Calculations on cubic perovskite calcium zirconium trioxide with BLYP yield a formation enthalpy of -3.3 eV atom⁻¹. Experiment gives CaZrO3 (Pnma) a formation enthalpy of -1766.9 kJ/mol (298 K).
Calculations on indium trifluoride in R-3c (with r2SCAN cell and atomic positions) with LC-ωPBE yield a calculated E_g^dir of 12.20 eV. In experiments on it, the band gap is 8.2 eV.
With r²SCAN0, we obtain for tetragonal Na3PS4 in P-421c (remark: the highest polar mode's) a TO phonon wavenumber at the Brillouin zone centre of 586 cm^-1.
With r²SCAN+D3, we obtain for NaCeP2Se6 in P2_1/c a calculated E_g^dir of 0.98 eV.
Calculations on Cs2SnI6 in Fm-3m (on the r2SCAN+rVV10 structure) with HSE06 with spin-orbit coupling yield a calculated E_g^dir of 0.63 eV.
Calculations on tetragonal iron monotelluride in P4/nmm with revTPSS yield a formation enthalpy of 0.0 eV atom⁻¹.
With PBE0, we obtain for hcp rhenium an elastic constant C33 of 781 GPa, an elastic constant C44 of 142 GPa and an elastic constant C66 of 235 GPa. Measurements on it find a C33 of 717 GPa (hexagonal, single crystal, 293 K, ultrasonic), a C44 of 168.5 GPa (hexagonal, single crystal, 293 K, ultrasonic) and a C66 of 171.4 GPa (hexagonal, single crystal, 298 K).
With B3LYP, we obtain for SrMn2As2 in P-3m1 a cell length a of 4.389 Å and a unit-cell edge length c of 7.398 Å. Experimentally, SrMn2As2 (P-3m1) has a = 4.29, c = 7.24 Å (trigonal, corrugated honeycomb Mn layers, single crystal, 5 K, single-crystal neutron diffraction).